DFT results

When FeLiPO4 (olivine, Pnma) is measured, the ordered moment is 3.93 μB (single crystal, for Fe, 10 K, single-crystal neutron diffraction). r2SCAN+rVV10 gives beta-FeLiPO$_{4}$ a highest spin magnetic moment among all atomic sites of 3.529 μ_B.

r2SCAN gives a N atom occupying an O lattice site in YLaO$_{3}$ [P6/mmm, no. 191] (1 in 18) (remark: doubtful) a highest spin magnetic moment among all atomic sites of 0.760 μ_B.

EV93 predicts that the (001) facet of MnTlCl$_{3}$ [Pnma, no. 62] (21.7 Å film) has a highest spin magnetic moment among all atomic sites of 4.504 μ_B.

r2SCAN+D3(BJ)-ATM predicts that ReRb$_{2}$Cl$_{6}$ [Fm$\bar{3}$m, no. 225] (remark: not the ground state) has a highest spin magnetic moment among all atomic sites of 2.065 μ_B.

rVV10 gives a two-dimensional (2D) nanosheet of DySI [Pmmn, no. 59] (2 layers) (remark: not the ground state; doubtful: the cells may be in different spin or electronic states, so their differences needn't come from the stated change) a highest spin magnetic moment among all atomic sites of 4.810 μ_B.

r2SCAN predicts that the (10$\bar{1}$0) facet of Mo$_{2}$FeRbO$_{8}$ [P$\bar{3}$, no. 147] (14.8 Å film) (remark: not the ground state) has a highest spin magnetic moment among all atomic sites of 4.143 μ_B.

r2SCAN gives a Ru atom occupying a Co lattice site (site 2 of 3) in PtCo$_{4}$Mn$_{3}$ [P$\bar{4}$m2, no. 115] (1 in 16) (remark: doubtful) a highest spin magnetic moment among all atomic sites of 3.937 μ_B.

r2SCAN predicts that the (11$\bar{2}$0) facet of HoKS$_{2}$ [R$\bar{3}$m, no. 166] (4.0 Å film) (remark: not the ground state) has a highest spin magnetic moment among all atomic sites of 3.955 μ_B.

PBEsol+U predicts that FeSrO$_{6}$I [P312, no. 149] (remark: not the ground state) has a highest spin magnetic moment among all atomic sites of 4.202 μ_B.

HSE12s gives CrVMg$_{6}$O$_{8}$ [P4/mmm, no. 123] a highest spin magnetic moment among all atomic sites of 3.412 μ_B.

MVS predicts that K3Ni2F7 [I4/mmm] (remark: not the ground state) has a highest spin magnetic moment among all atomic sites of 1.809 μ_B.

HSE06 predicts that Ti$_{3}$Cr$_{2}$CN$_{4}$ [R3m, no. 160] has a highest spin magnetic moment among all atomic sites of 2.543 μ_B.

HLE17 predicts that VTi$_{3}$O$_{8}$ [C222, no. 21] has a highest spin magnetic moment among all atomic sites of 1.015 μ_B.

PBEsol predicts that GaCrInF$_{6}$ [C2, no. 5] has a highest spin magnetic moment among all atomic sites of 3.226 μ_B.

PBEsol+SOC gives a two-dimensional (2D) nanosheet of MnMg$_{2}$I$_{6}$ [P$\bar{3}$1m, no. 162] (2 layers) a highest spin magnetic moment among all atomic sites of 4.345 μ_B and a magnitude of the largest atomic orbital magnetic moment of 0.026 μ_B.

LDA predicts that cubic VCsF$_{3}$ has a highest spin magnetic moment among all atomic sites of 2.677 μ_B.

r2SCAN predicts that the (11-20) surface of CsInVCl6 [P312] (9.8 Å film) (remark: not the ground state; doubtful: the cell's symmetry or starting geometry may have kept it from a lower structure) has a highest spin magnetic moment among all atomic sites of 2.453 μ_B.

Experiment gives CrNaSe2 (R-3m) an ordered moment of 2.3 μB (for Cr, neutron diffraction). PBEsol predicts that CrNaSe$_{2}$ [P$\bar{3}$m1, no. 164] has a highest spin magnetic moment among all atomic sites of 2.942 μ_B.

r2SCAN predicts that FeRuSr$_{2}$O$_{6}$ [C2/m, no. 12] has a highest spin magnetic moment among all atomic sites of 3.993 μ_B.

HSE06 gives the (10$\bar{1}$0) facet of TiCr$_{2}$Ag$_{2}$Se$_{6}$ [P$\bar{3}$1m, no. 162] (10.8 Å film) a highest spin magnetic moment among all atomic sites of 3.159 μ_B.

PBEsol predicts that NiNa$_{4}$TeO$_{6}$ [P$\bar{1}$, no. 2] has a highest spin magnetic moment among all atomic sites of 1.544 μ_B.

PBEsol gives As substituting for O (next to 1 W) in wolframite-type MgWO4 [P2/c] (1 in 16) (remark: doubtful: differences from other cells or methods may come from unequal k-meshes, smearings or other settings) a highest spin magnetic moment among all atomic sites of 0.252 μ_B.

TASK predicts that CoBa$_{2}$Si$_{2}$O$_{7}$ [P$\bar{4}$2$_{1}$m, no. 113] has a highest spin magnetic moment among all atomic sites of 2.711 μ_B.

LDA+U predicts that the (11$\bar{2}$0) facet of WMnBaO$_{6}$ [P312, no. 149] (10.2 Å film) has a highest spin magnetic moment among all atomic sites of 2.830 μ_B.

HISS predicts that the (11$\bar{2}$0) facet of TlRuTeO$_{6}$ [P312, no. 149] (5.3 Å film) has a highest spin magnetic moment among all atomic sites of 0.787 μ_B.

PBEsol predicts that FeGe$_{11}$N$_{12}$O$_{6}$ [P1, no. 1] has a highest spin magnetic moment among all atomic sites of 2.769 μ_B.

HSE06+D3(BJ) gives VMo$_{2}$Se$_{5}$Te [Cm, no. 8] a highest spin magnetic moment among all atomic sites of 1.232 μ_B.

PBEsol+U gives MnB$_{2}$TiO$_{6}$ [R$\bar{3}$, no. 148] a highest spin magnetic moment among all atomic sites of 4.667 μ_B.

HSE06 predicts that a neutral missing S atom in FeRbS$_{2}$O$_{8}$ [P$\bar{3}$, no. 147] (36-atom cell) (remark: not the ground state) has a highest spin magnetic moment among all atomic sites of 4.221 μ_B.

HSE06 gives VAl$_{2}$O$_{5}$ [Cmcm, no. 63] a highest spin magnetic moment among all atomic sites of 0.844 μ_B.

PBEsol gives the (11-20) surface of CsMnInCl6 [P312] (6.5 Å film) a highest spin magnetic moment among all atomic sites of 4.232 μ_B.

HSE06 predicts that the (110) facet of AuPd$_{2}$Fe [P4/mmm, no. 123] (5.9 Å film) (remark: doubtful: the run may have ended in a false, metastable or unconverged electronic or spin state) has a highest spin magnetic moment among all atomic sites of 3.571 μ_B.